Calculated properties

compound	space group	case	method	remark	result	experiment
hcp cobalt	P63/mmc, #194	-	PW91	-	atomic volume 10.8 Å3/atom	volume = 11.07 Å³/atom (diffraction)
zirconium tin sulfide (ZrSn3S8)	R-3m, #166	uniaxial strain ∥ [0001]: +1.6%	r²SCAN+D3(BJ)-ATM	-	lowest Γ-point phonon frequency excluding acoustic modes (imaginary reported as negative) 23.93 1/cm	-
rosiaite-type strontium metaantimonate	-	uniaxial strain ∥ [0001]: -3%	PBE+D3(BJ)	-	atomic volume 14.9 Å3/atom	unstrained SrSb2O6 (P-31m): volume = 14.35 Å³/atom (294 K, diffraction)
perovskite SrTaNO2	-	+2.4% biaxial strain in (001), no Poisson relaxation	DFT-PBEsol	-	average nearest-neighbor distance 2.173 Å; minimum distance from Ta to its nearest neighbors 2.050 Å; longest Ta bond length in the first coordination shell 2.053 Å	-
MgVOF3	C2221	-	DFT-r2SCAN	-	largest atomic spin magnetic moment 1.920 μ_B	-
MgGeSb2	Pna21, #33	-	PET-OMat-S (machine-learned potential)	-	E_f -0.06 eV/atom	-
SnSiC2	R3m, #160	-	DFT-r2SCAN	-	mean density of states in a window of roughly ±0.2 eV centred on E_F 0.060 states/eV per atom	-
wurtzite mercury telluride	-	-	Stillinger-Weber (force field)	-	atomic volume 33.7 Å3/atom	HgTe (F-43m): volume = 33.70 Å³/atom (diffraction)
Sr2GaTaO6	Fm-3m	+3% biaxial strain in the (110) plane, other dimensions held	DFT-PBE	-	calculated direct band gap 3.828 eV	-
erbium cobalt silver boride (ErCoAgB2)	I-4m2, #119	-	DFT-PBE	-	calculated bandgap energy 0.00 eV	-
lithium manganese nickel oxide (LiMn4Ni3O12)	R-3, #148	-	DFT-r2SCAN	-	net spin moment 0.85 μB per atom	-
Nb2O5	P2/m	-	PBE0@PBE	-	calculated bandgap energy 4.21 eV	band gap = 3.1 eV (monoclinic, powder, diffuse reflectance spectroscopy)
Ta2WVP4	P3m1	-	SevenNet-l3i5 (machine-learned potential)	-	arithmetic mean of the Voigt and Reuss shear moduli 105.5 GPa; Hill-averaged Young's modulus 272.1 GPa; C11 292.9 GPa; C12 130.5 GPa; C13 176.6 GPa; C33 449.6 GPa	-
LuSbAs	C2	-	SevenNet-0 (machine-learned potential)	-	E_f -0.74 eV/atom	-
O3-type sodium chromium disulfide	R-3m, #166	-	DFT-PBEsol	-	C44 33.77 GPa; largest atomic spin magnetic moment 2.681 μ_B; Poisson's ratio (Hill) 0.250; longitudinal wave speed c_L in a polycrystal 5.937 km/s; polycrystalline shear wave velocity 3.427 km/s; Θ_D (elastic) 437.4 K	ordered moment = 2.48 μB (for Cr, powder neutron diffraction)
InI (indium(I) iodide)	-	two-dimensional (2D) nanosheet	PW91	-	ionization potential 4.92 eV	-
intermetallic Fe3Pb2	R-3m, #166	-	DFT-PBEsol	-	crystal density 11.54 g/cm3; average nearest-neighbor distance 2.585 Å; a-axis lattice constant 5.394 Å; lattice constant c 19.94 Å; ⟨d⟩ from the Fe site to its 11 NNs 2.693 Å	-
CdS (cadmium sulfide)	P63mc, #186	-	DFT-r2SCAN	-	lowest Γ-point phonon frequency excluding acoustic modes (imaginary reported as negative) 20.18 1/cm; average ε_∞ 5.480; static refractive index n(0) averaged over directions 2.341	CdS (wurtzite, P63mc): electronic permittivity = 5.2 (298 K), refractive index = 2.529
WMoSeTe2S	P3m1, #156	+1.5% biaxial strain in (0001), no Poisson relaxation	rev-vdW-DF2	-	conduction-band effective mass 0.83 mₑ	-
lanthanum iron aluminum oxide (LaFeAl2O6)	P4/mmm, #123	-	LAK	not the ground state; doubtful: it includes the strain energy of another functional's geometry	E_f -2.75 eV/atom	-
B1 chromium nitride	-	-	DFT-HSE06	not the ground state	largest atomic spin magnetic moment 2.835 μ_B	ordered moment = 2.4 μB (for Cr, in the orthorhombic phase below the Néel point, by neutron diffraction)
tungsten titanium oxide (WTiO4)	C2/m, #12	-1.5% equibiaxial strain in (001)	DFT-PBE	-	longest Ti bond length in the first coordination shell 1.984 Å; lattice strain perpendicular to the (001) planes 0.827 %	-
Cd2STe	R-3m, #166	-	PET-OMat-S (machine-learned potential)	-	atomic volume 24.8 Å3/atom	-
intermetallic RhAl2	P4/mmm, #123	-	MS2	-	mean density of states in a window of roughly ±0.2 eV centred on E_F 0.414 states/eV per atom; Fermi-surface average of v_F 7.402 10⁵ m/s	-
CoNi2OF4	Cmc21, #36	-	DFT-r2SCAN	-	net spin moment 0.38 μB per atom	-
Cu2NiF5	C2/c	-	DFT-r2SCAN	-	net spin moment 0.38 μB per atom	-
wurtzite GaAs	P63mc	-	GW (G0W0@PBE)	-	calculated bandgap energy 1.38 eV	GaAs (phase not stated): band gap = 1.43 eV (E0 gap)
h-BN	P63/mmc	+3% biaxial strain in the (0001) plane, other dimensions held	HSE06@PBE	-	calculated direct band gap 4.585 eV	BN (hexagonal layered, P63/mmc): smallest direct gap = 6.36 eV (film, 300 K, photocurrent excitation spectroscopy)
α-PbO2-type tin dioxide	-	+2% equibiaxial strain in (010)	DFT (LDA)	-	calculated bandgap energy 0.75 eV	SnO2 (Pbcn): band gap = 3.74 eV (film, optical transmission)
zirconium titanium platinum selenide (ZrTiPtSe6)	R3, #146	-	rev-vdW-DF2	-	crystal density 6.488 g/cm3; average nearest-neighbor distance 2.578 Å; a-axis lattice constant 6.227 Å; lattice constant c 18.48 Å; ⟨d⟩ from the Ti site to its 6 NNs 2.565 Å	-
CaZn3O4	Amm2	+2% biaxial strain in the (010) plane	DFT (LDA)	-	calculated bandgap energy 1.00 eV	-
intermetallic RuCo2Ni	P3m1, #156	-	DFT-r2SCAN	-	mean density of states in a window of roughly ±0.2 eV centred on E_F 1.031 states/eV per atom; Fermi-surface average of v_F 2.916 10⁵ m/s; spin polarization around the Fermi energy -27.38 %; largest atomic spin magnetic moment 1.982 μ_B	-